PBE run on CsVMo2O8 [P-3m1] finished: ρ = 3.51 g/cm^3, energy relative to competing phases = 0 meV/atom, E_coh = 5.80 eV per atom, density of states at the Fermi energy = 0.43 per eV per atom
HSE06 run on Ruddlesden–Popper dipotassium nickel tetrafluoride finished: calculated VBM–CBM gap = 6.37 eV
r2SCAN+rVV10 run on CsKHgSe2 [Pmc21] finished: E_form = -1.01 eV per atom
PBE run on tetragonal BaO2 [I4/mmm] finished: net magnetization = 0.00 Bohr magnetons per atom
r2SCAN+rVV10 run on mercury polonide [P3_121] finished: incompressibility = 27 GPa
PBEsol, quasi-harmonic to first order run on calcium metaborate [C2/c] finished: PBEsol coefficient of linear thermal expansion (CLTE) at 300 K, averaged over the three axes = 11.4 ×10⁻⁶ K⁻¹, average α_L (PBEsol, 300–1000 K) = 12.9 ×10⁻⁶ K⁻¹, average Grüneisen parameter at 300 K (PBEsol) = 0.98
r2SCAN run on LaCoN [Cmcm] finished: V/N = 17.2 Å³ per atom
r2SCANh run on HgHf(BO3)2 [R-3] finished: E_form = -2.52 eV per atom
r2SCAN run on W2Ni6Be3 [I4/mmm] finished: V/N = 10.4 Å³ per atom
r2SCAN run on CsV2O5 [P2_1/m] finished: V/N = 17.6 Å³ per atom; vs experiment: CsV2O5 (P21/c): volume = 16.89 Å³/atom (diffraction)
r2SCAN run on BaZn2 [Imma] finished: E_form = -0.20 eV per atom
r2SCAN run on Ni3InC [Pm-3m] finished: center of gravity of the occupied Ni d-projected DOS = -2.26 eV
r2SCAN run on CaSn(BO3)2 [P-31c] finished: V/N = 11.1 Å³ per atom; vs experiment: CaSn(BO3)2 (R-3): volume = 10.96 Å³/atom (diffraction)
PBE run on beryllium difluoride [F-43m] finished: ρ = 1.19 g/cm^3, energy relative to competing phases = 43 meV/atom, E_coh = 5.23 eV per atom; vs experiment: BeF2 (amorphous): density = 1.986 g/cm³ (298 K); BeF2 (phase not stated): cohesive energy = 5.13 eV per atom (heats of formation)
r2SCAN run on Sr2ZnPN [P6_3/mmc] finished: ρ = 4.47 g/cm^3, energy relative to competing phases = 110 meV/atom, E_coh = 3.51 eV per atom
PBE run on vanadium(III) borate [C2/c] finished: net magnetization = 0.00 Bohr magnetons per atom; vs experiment: VBO3 (R-3c): net moment = 0.362 μB/atom (from static magnetisation)
r2SCAN+U run on perovskite YbVO3 finished: ρ = 8.24 g/cm^3, energy relative to competing phases = -42 meV/atom, density of states at the Fermi energy = 0.70 per eV per atom
r2SCAN+rVV10 run on Cu4IBr2Cl [Pm] finished: modulus of rigidity = 12 GPa, Young modulus = 33 GPa
r2SCAN+rVV10 run on copper monochloride [P4_2/m] finished: E_form = -0.54 eV per atom; vs experiment: CuCl (F-43m): formation enthalpy = -137 kJ/mol, or -0.71 eV/atom (298 K)
r2SCANh run on ordered In0.5Ga0.5Te [C2/m] finished: calculated VBM–CBM gap = 1.11 eV
PBE run on LaTa4B4C [Pmmn] finished: net magnetization = 0.00 Bohr magnetons per atom
r2SCAN run on CsH4F5 [I-4] finished: E_form = -1.99 eV per atom
r2SCAN run on ordered Cs0.75Na0.25Sn [Cmcm] finished: E_form = -0.38 eV per atom
r2SCAN+U run on CaCoO2 [R-3m] finished: net magnetization = 0.00 Bohr magnetons per atom
r2SCAN run on Re2SiP2 [P-4c2], spin-unpolarized finished: E_form = -0.29 eV per atom
r2SCAN run on La2CuZrO6 [P2_1/c] finished: net magnetization = 0.00 Bohr magnetons per atom
r2SCAN run on Fe2PtGe [F-43m] finished: calculated VBM–CBM gap = 0.00 eV
r2SCAN run on KNa2NiO2 [I4/mmm] finished: net magnetization = 0.00 Bohr magnetons per atom
r2SCAN+D4 run on 2H-molybdenum sulfoselenide finished: V/N = 19.4 Å³ per atom
r2SCAN run on Si3H3OBr7·2H2O [P1] finished: calculated direct band gap = 4.86 eV
r2SCAN+rVV10 run on LiTiCl4 [I-4m2] finished: V/N = 21.5 Å³ per atom
r2SCAN run on YbLuO3 [R3c] finished: largest local moment = 0.93 μB, J_s = 0.17 T